DFT results

[PBEsol] half-Heusler NbRuSb: Hill-averaged shear modulus GH = 71.03 GPa, E_VRH = 189.0 GPa, elastic modulus C11 = 282.4 GPa, elastic modulus C12 = 138.0 GPa, elastic modulus C44 = 70.27 GPa
[PBEsol] zinc blende copper(I) bromide: Hill-averaged shear modulus GH = 12.50 GPa, E_VRH = 34.86 GPa, elastic modulus C11 = 64.21 GPa, elastic modulus C12 = 50.31 GPa, elastic modulus C44 = 18.51 GPa; vs expt.: C11 = 43.5 GPa, C12 = 34.9 GPa, C44 = 14.7 GPa
[PBEsol] rock salt tin telluride (space group Fm-3m, #225): Hill-averaged shear modulus GH = 31.33 GPa, E_VRH = 77.18 GPa, elastic modulus C11 = 139.5 GPa, elastic modulus C12 = 2.17 GPa, elastic modulus C44 = 17.37 GPa, VRH Poisson's ratio = 0.232; vs expt.: shear modulus = 20.8 GPa (isotropic average of measured elastic constants), Young's modulus = 51.2 GPa (ultrasonic pulse echo), C11 = 109.3 GPa (cubic, 293 K), C12 = 7.5 GPa (298 K), C44 = 9.7 GPa (rock salt, 293 K), Poisson's ratio = 0.3 (ultrasonic pulse echo)
[PET-OMAD-S (machine-learned potential)] Si7Ge (space group P-43m, #215): Hill-averaged shear modulus GH = 49.40 GPa, E_VRH = 124.1 GPa, maximum zone-centre vibrational frequency of the computational cell = 494.2 cm⁻¹, ΔE_mix vs. Fd-3m Ge and Fd-3m Si = 4.166 meV per atom, VRH Poisson's ratio = 0.256, Vickers hardness (empirical model) = 7.460 GPa
[PBEsol] zinc blende silicon carbide, at 10 gigapascals: Hill-averaged shear modulus GH = 195.4 GPa, E_VRH = 468.4 GPa, elastic modulus C11 = 427.7 GPa, elastic modulus C12 = 174.1 GPa, elastic modulus C44 = 261.2 GPa; vs expt.: SiC (3C, F-43m) at ambient pressure: C11 = 395 GPa (single crystal), C44 = 251 GPa (Brillouin spectroscopy); SiC (zinc blende (3C, beta), F-43m) at ambient pressure: shear modulus = 192 GPa (quoted earlier experiment), C12 = 142 GPa (quoted earlier experiment); SiC (β, F-43m) at ambient pressure: Young's modulus = 400 GPa (ceramic)
[PBEsol] delafossite copper aluminum oxide (space group R-3m, #166), at 6 gigapascals: Hill-averaged shear modulus GH = 84.17 GPa, E_VRH = 222.4 GPa, elastic modulus C11 = 336.7 GPa, elastic modulus C12 = 92.00 GPa, elastic modulus C13 = 111.7 GPa
[PBEsol] Cd4Te3Se (space group Cm): Hill-averaged shear modulus GH = 13.65 GPa, E_VRH = 37.07 GPa, maximum zone-centre vibrational frequency of the computational cell = 169.5 cm⁻¹, energy of mixing ΔE_mix (reference states: CdSe and CdTe, both in space group P63mc) = 11.08 meV per atom, VRH Poisson's ratio = 0.357, longitudinal wave speed cL in a polycrystal = 3.261 km s⁻¹
[PET-MAD-S 1.6 (machine-learned potential)] KTaSe3 (space group Pm-3m, #221): Hill-averaged shear modulus GH = 36.03 GPa, E_VRH = 92.66 GPa, elastic modulus C11 = 146.9 GPa, elastic modulus C12 = 34.66 GPa, elastic modulus C44 = 26.58 GPa, VRH Poisson's ratio = 0.286
[PET-OMat-S (machine-learned potential)] MoCoRhCu (space group I-4m2): Hill-averaged shear modulus GH = 76.13 GPa, E_VRH = 204.9 GPa, elastic modulus C11 = 286.5 GPa, elastic modulus C12 = 215.5 GPa, elastic modulus C13 = 176.9 GPa, elastic modulus C33 = 282.9 GPa
[PBEsol] germanium dioxide (GeO2) (space group Cc, #9): Hill-averaged shear modulus GH = 12.09 GPa, E_VRH = 31.17 GPa, VRH Poisson's ratio = 0.289, longitudinal wave speed cL in a polycrystal = 3.381 km s⁻¹, polycrystalline shear wave velocity = 1.843 km s⁻¹; vs expt.: GeO2 (amorphous): Poisson's ratio = 0.192; GeO2 (amorphous, vitreous): Young's modulus = 43.3 GPa (298 K); GeO2 (rutile structure, P42/mnm): shear modulus = 150.8 GPa (298 K, isotropic average); GeO2 (rutile, P42/mnm): longitudinal speed of sound = 8.56 km/s (298 K), transverse speed of sound = 4.9 km/s (298 K)
[PBEsol] wurtzite ZnS (space group P63mc), -1% uniaxial strain along [0001]: Hill-averaged shear modulus GH = 33.63 GPa, E_VRH = 88.59 GPa, elastic modulus C11 = 127.4 GPa, elastic modulus C12 = 61.79 GPa, elastic modulus C13 = 49.46 GPa; vs expt.: unstrained ZnS (P63mc): shear modulus = 33.3 GPa (single crystal), Young's modulus = 87.3 GPa (single crystal), C11 = 122 GPa (single crystal, ultrasonic), C12 = 59 GPa (single crystal, ultrasonic), C13 = 50.9 GPa
[PET-OMat-S (machine-learned potential)] NbTaMo2 (space group Cmmm, #65): Hill-averaged shear modulus GH = 59.15 GPa, E_VRH = 162.6 GPa, VRH Poisson's ratio = 0.374, longitudinal wave speed cL in a polycrystal = 5.073 km s⁻¹, polycrystalline shear wave velocity = 2.275 km s⁻¹, Debye temperature from elastic constants = 297.6 K
[PBEsol] TiSiC2 (space group P-4m2), -3% biaxial strain in the (110) plane: Hill-averaged shear modulus GH = 66.60 GPa, E_VRH = 180.8 GPa, strain energy Es = 16.23 meV per atom, direction-averaged in-plane stress σip (positive for tension) = -7.715 GPa, VRH Poisson's ratio = 0.358, longitudinal wave speed cL in a polycrystal = 9.035 km s⁻¹
[PBEsol] ScGaN2 (space group P-4m2, #115): Hill-averaged shear modulus GH = 51.37 GPa, E_VRH = 139.3 GPa, elastic modulus C11 = 278.6 GPa, elastic modulus C12 = 69.87 GPa, elastic modulus C13 = 135.4 GPa
[PBEsol] rock-salt KBr (space group Fm-3m): Hill-averaged shear modulus GH = 8.32 GPa, E_VRH = 21.29 GPa, elastic modulus C11 = 38.56 GPa, elastic modulus C12 = 4.79 GPa, elastic modulus C44 = 4.96 GPa; vs expt.: shear modulus = 8 GPa (polycrystal, 97% dense), Young's modulus = 27 GPa, C11 = 34.5 GPa (293 K), C12 = 5.8 GPa (NaCl type, single crystal, 298 K, adiabatic), C44 = 5.07 GPa (cubic, single crystal, 298 K)
[PET-OMAD-S (machine-learned potential)] aluminum (Al), at 5 gigapascals: Hill-averaged shear modulus GH = 45.95 GPa, E_VRH = 120.3 GPa, elastic modulus C11 = 154.4 GPa, elastic modulus C12 = 80.87 GPa, elastic modulus C44 = 53.34 GPa, VRH Poisson's ratio = 0.310; vs expt.: Al (Fm-3m) at ambient pressure: shear modulus = 26 GPa (bulk), Young's modulus = 70 GPa (bulk), C44 = 28 GPa (single crystal, 300 K), Poisson's ratio = 0.34 (bulk); Al (fcc, Fm-3m) at ambient pressure: C11 = 108 GPa (single crystal, 298 K), C12 = 62 GPa (single crystal, 298 K)